DFT results

SevenNet-0 (machine-learned potential) run on WO2 (space group P21/c, no. 14), fixed TiO2 cell (remark: doubtful: this method may have relaxed the cell to another structure than the given one) finished: softest optical mode frequency at q = 0 (negative if unstable) = 256.8 cm^-1
PBEsol+D3(BJ)-ATM run on MgCl2 (space group P42/mnm, no. 136) finished: softest optical mode frequency at q = 0 (negative if unstable) = -26.34 cm^-1, mean clamped-ion dielectric constant = 3.118
PBEsol run on ordered AlAs0.5Sb0.5 (space group Pmn21, no. 31) finished: softest optical mode frequency at q = 0 (negative if unstable) = 57.22 cm^-1
PET-OMat-S (machine-learned potential) run on VTa3N4O4 (space group Cm, no. 8) finished: softest optical mode frequency at q = 0 (negative if unstable) = 12.03 cm^-1
PBE run on 2H-GaAs, under uniaxial strain of +1.2% in the [11-20] direction finished: softest optical mode frequency at q = 0 (negative if unstable) = 54.64 cm^-1
PBEsol run on zinc-blende AlP (space group F-43m), +2% biaxial strain in the (001) plane finished: softest optical mode frequency at q = 0 (negative if unstable) = 422.0 cm^-1, mean clamped-ion dielectric constant = 8.364, long-wavelength refractive index n_∞ averaged over polarisation directions = 2.892, birefringence n_∥ − n_⊥ relative to the optic axis = -0.036 [observed: unstrained AlP (F-43m): electronic permittivity = 7.54; unstrained AlP (zincblende, F-43m): refractive index = 3 (300 K)]
GFN1-xTB (tight binding) run on ordered Ge0.75Si0.25 (space group P-4m2, no. 115) finished: softest optical mode frequency at q = 0 (negative if unstable) = 68.95 cm^-1
r²SCAN+D3(BJ) run on InGaS2 (space group R3m) finished: softest optical mode frequency at q = 0 (negative if unstable) = 68.29 cm^-1
PBEsol run on AgLiH2 (space group Pmn21, no. 31) finished: softest optical mode frequency at q = 0 (negative if unstable) = 60.10 cm^-1
PBE run on WNbTe4, sheet, biaxially strained in plane by +1% finished: softest optical mode frequency at q = 0 (negative if unstable) = 66.31 cm^-1
revPBE run on LiInTe2 (space group P-4m2) finished: softest optical mode frequency at q = 0 (negative if unstable) = 47.36 cm^-1
PET-OMat-S (machine-learned potential) run on Ru3VZr2Si3 (space group Amm2, no. 38) finished: softest optical mode frequency at q = 0 (negative if unstable) = 103.2 cm^-1